Q: What does DFT-PBEsol give for Co₂OS [#187]?
A: The theoretical bandgap energy is 0.0 eV.

Q: What does HSE06@PBE give for cubic Ba2BiTaO6 [Fm-3m]?
A: The theoretical bandgap energy is 3.8 eV.
When Ba2BiTaO6 (R-3) is measured, the band gap is 3.2 eV (film, 40 nm, optical absorption).

Task: estimate the DFT (LDA) result for Ni₃Sn₂Sb₂ [#8] (biaxially strained by +2% in the (001) plane, cell otherwise fixed).
Answer: theoretical bandgap energy 0.0 eV

Q: What does WC give for InSnTe₂ [#123]?
A: The theoretical bandgap energy is 0.0 eV.